Computed values

When WZ AlAs (-1.2% uniaxial strain parallel to [0001]) is calculated with PBEsol on HSE06 bands + spin-orbit coupling, the directionally averaged electron mobility at 300 K is 270.4 cm2/V·s, the electron mobility parallel to the applied stress at 300 K is 109.9 cm2/V·s, the average μ_e perpendicular to the stress direction at T = 300 K is 350.7 cm2/V·s and the orientation-averaged mobility of holes at 300 K is 172.9 cm2/V·s. When unstrained AlAs (F-43m) is measured, the hole mobility is 100 cm²/(V s) (approximate). When unstrained AlAs (cubic, F-43m) is measured, the electron mobility is 180 cm²/(V s) (300 K).
We ran PBEsol on HSE06 bands + spin-orbit coupling on B3 BeSe (-0.8% (110) biaxial strain) and found that its directionally averaged electron mobility at 300 K is 522.7 cm2/V·s, its average electron mobility μ_e parallel to the strain plane at 300 K is 462.2 cm2/V·s, its out-of-plane electron mobility at 300 K under in-plane strain is 643.7 cm2/V·s, its orientation-averaged mobility of holes at 300 K is 289.5 cm2/V·s, its mean mobility of holes parallel to the strained plane at 300 K is 347.6 cm2/V·s and its hole mobility μ_⊥ at 300 K (perpendicular to the strain plane) is 173.4 cm2/V·s.
When c-BN (+1.6% (110) biaxial strain) is calculated with PBEsol on HSE06 bands + spin-orbit coupling, the directionally averaged electron mobility at 300 K is 975.8 cm2/V·s, the average electron mobility μ_e parallel to the strain plane at 300 K is 992.8 cm2/V·s, the out-of-plane electron mobility at 300 K under in-plane strain is 941.9 cm2/V·s, the orientation-averaged mobility of holes at 300 K is 397.5 cm2/V·s, the mean mobility of holes parallel to the strained plane at 300 K is 265.4 cm2/V·s and the hole mobility μ_⊥ at 300 K (perpendicular to the strain plane) is 661.5 cm2/V·s. Experimentally, BN (cubic, F-43m) has a hole mobility of 500 cm²/(V s) (5e+18 carriers per cm³, Hall mobility, p-type). Experimentally, unstrained BN (cubic, F-43m) has an electron mobility of 200 cm²/(V s) (300 K).
We ran PBEsol on HSE06 bands + spin-orbit coupling on Al₂ScN₃ (Imm2, No. 44) and found that its directionally averaged electron mobility at 300 K is 337.1 cm2/V·s and its orientation-averaged mobility of holes at 300 K is 26.64 cm2/V·s.
When Li₂NaP (R3m, No. 160) is calculated with PBEsol on HSE06 bands + spin-orbit coupling, the directionally averaged electron mobility at 300 K is 175.2 cm2/V·s, the μ_e in the basal plane at 300 K is 141.0 cm2/V·s, the μ_e along c at 300 K is 243.6 cm2/V·s, the orientation-averaged mobility of holes at 300 K is 19.08 cm2/V·s, the basal-plane hole mobility at 300 K is 28.50 cm2/V·s and the out-of-plane (c-axis) hole mobility at 300 K is 0.236 cm2/V·s.
We ran PBEsol on HSE06 bands + spin-orbit coupling on wurtzite BeO (+2.4% uniaxial strain parallel to [11̄00]) and found that its directionally averaged electron mobility at 300 K is 454.8 cm2/V·s, its electron mobility parallel to the applied stress at 300 K is 467.8 cm2/V·s and its average μ_e perpendicular to the stress direction at T = 300 K is 448.4 cm2/V·s.
When CdGeN₂ (I4̄2d, No. 122) (-0.8% (001) biaxial strain) is calculated with PBEsol on HSE06 bands + spin-orbit coupling, the directionally averaged electron mobility at 300 K is 866.4 cm2/V·s, the average electron mobility μ_e parallel to the strain plane at 300 K is 888.3 cm2/V·s, the out-of-plane electron mobility at 300 K under in-plane strain is 822.5 cm2/V·s, the orientation-averaged mobility of holes at 300 K is 22.20 cm2/V·s, the mean mobility of holes parallel to the strained plane at 300 K is 22.55 cm2/V·s and the hole mobility μ_⊥ at 300 K (perpendicular to the strain plane) is 21.49 cm2/V·s.
When Al₄P₃Sb (I4̄2m, No. 121) is calculated with PBEsol on HSE06 bands + spin-orbit coupling, the directionally averaged electron mobility at 300 K is 838.9 cm2/V·s, the μ_e in the basal plane at 300 K is 716.1 cm2/V·s, the μ_e along c at 300 K is 1084 cm2/V·s, the orientation-averaged mobility of holes at 300 K is 174.6 cm2/V·s, the basal-plane hole mobility at 300 K is 187.1 cm2/V·s and the out-of-plane (c-axis) hole mobility at 300 K is 149.6 cm2/V·s.
We ran PBEsol on HSE06 bands + spin-orbit coupling on ZnSiN2 (R-3m) (+1.5% uniaxial strain along [0001]) (remark: doubtful) and found that its directionally averaged electron mobility at 300 K is 110.7 cm2/V·s, its electron mobility parallel to the applied stress at 300 K is 123.2 cm2/V·s and its average μ_e perpendicular to the stress direction at T = 300 K is 104.5 cm2/V·s.
We ran PBEsol on HSE06 bands + spin-orbit coupling on Al₂AsSb (P3m1, No. 156) (at 1 gigapascals) and found that its directionally averaged electron mobility at 300 K is 3019 cm2/V·s, its μ_e in the basal plane at 300 K is 3264 cm2/V·s, its μ_e along c at 300 K is 2529 cm2/V·s, its orientation-averaged mobility of holes at 300 K is 681.6 cm2/V·s, its basal-plane hole mobility at 300 K is 933.0 cm2/V·s and its out-of-plane (c-axis) hole mobility at 300 K is 178.9 cm2/V·s.
When wurtzite CdS (P63mc) (+2% uniaxial strain along [0001]) is calculated with PBEsol on HSE06 bands + spin-orbit coupling, the directionally averaged electron mobility at 300 K is 389.1 cm2/V·s, the electron mobility parallel to the applied stress at 300 K is 403.1 cm2/V·s, the average μ_e perpendicular to the stress direction at T = 300 K is 382.1 cm2/V·s, the orientation-averaged mobility of holes at 300 K is 24.44 cm2/V·s, the hole mobility along the stress direction at 300 K is 18.46 cm2/V·s and the average hole mobility perpendicular to the stress at 300 K is 27.43 cm2/V·s. In experiments on unstrained CdS (P63mc), the electron mobility is 250 cm²/(V s) (295 K). In experiments on unstrained CdS (hexagonal, P63mc), the hole mobility is 50 cm²/(V s) (300 K, highest reported).
When LiNaKAs (R3m, No. 160) is calculated with PBEsol on HSE06 bands + spin-orbit coupling, the directionally averaged electron mobility at 300 K is 468.8 cm2/V·s, the μ_e in the basal plane at 300 K is 506.5 cm2/V·s, the μ_e along c at 300 K is 393.3 cm2/V·s, the orientation-averaged mobility of holes at 300 K is 22.01 cm2/V·s, the basal-plane hole mobility at 300 K is 32.57 cm2/V·s and the out-of-plane (c-axis) hole mobility at 300 K is 0.899 cm2/V·s.